{"formula": "hexagonal GeSb4Te7", "xc": "DFT-LDA", "volume [Å³/atom]": 30.3}
{"formula": "Na3ScI6", "sg": "Fm-3m", "xc": "PET-MAD-S 1.6 (machine-learned potential)", "volume [Å³/atom]": 41.1}
{"formula": "t-ZrO2", "xc": "revPBE", "volume [Å³/atom]": 11.7, "experiment": "volume = 11.16 Å³/atom (diffraction)"}
{"formula": "β-Ag2Te", "sg": "P2_1/c", "case": "-4.5% biaxial strain in the (010) plane", "xc": "GGA-PBEsol", "volume [Å³/atom]": 21.1, "experiment": "unstrained Ag2Te (P21/c): volume = 22.61 Å³/atom (diffraction)"}
{"formula": "Ni2PI", "sg": "Cm", "case": "+1.2% biaxial strain in the (001) plane", "xc": "PET-MAD-S 1.6 (machine-learned potential)", "volume [Å³/atom]": 17.8}
{"formula": "hexagonal CsMgCl3", "sg": "P6_3/mmc", "case": "+0.75% uniaxial strain along [0001]", "xc": "DFT-LDA", "volume [Å³/atom]": 26.1}
{"formula": "NiRu", "sg": "R-3m", "xc": "GGA-PBE", "volume [Å³/atom]": 12.6}
{"formula": "TiSiO4", "sg": "P2", "case": "-1% biaxial strain in the (001) plane", "xc": "MACE-MPA-0+D3(BJ) (machine-learned potential)", "volume [Å³/atom]": 14.8}
{"formula": "Pt3NiGeSi3", "sg": "Pm", "xc": "r2SCAN meta-GGA", "volume [Å³/atom]": 14.7}
{"formula": "LaSc", "sg": "P4/mmm", "case": "+2% biaxial strain in the (001) plane", "xc": "optB88-vdW", "volume [Å³/atom]": 30.8}
{"formula": "anatase TiO2", "sg": "I41/amd", "case": "-2% biaxial strain in the (001) plane", "xc": "GFN1-xTB (tight binding)", "volume [Å³/atom]": 10.1, "experiment": "unstrained TiO2 (I41/amd): volume = 11.36 Å³/atom (diffraction)"}
{"formula": "Ni4HfZrSi4", "sg": "Cmmm", "xc": "optB88-vdW", "volume [Å³/atom]": 13.8}
{"formula": "FeSn2", "sg": "Fmmm", "xc": "GGA-PBE", "volume [Å³/atom]": 19.1, "experiment": "FeSn2 (I4/mcm): volume = 18.97 Å³/atom (diffraction)"}
{"formula": "CrB-type ZrSi", "case": "-1.5% biaxial strain in the (010) plane", "xc": "MACE-MPA-0 (machine-learned potential)", "volume [Å³/atom]": 17.2, "experiment": "unstrained ZrSi (Cmcm): volume = 17.49 Å³/atom (diffraction)"}
{"formula": "MgSn2O5", "sg": "Cmcm", "xc": "rigid-ion Morse (force field)", "volume [Å³/atom]": 13.0}
{"formula": "Cr2FeCoO6", "sg": "R3", "case": "-1% biaxial strain in the (11-20) plane", "xc": "SevenNet-0 (machine-learned potential)", "volume [Å³/atom]": 10.2}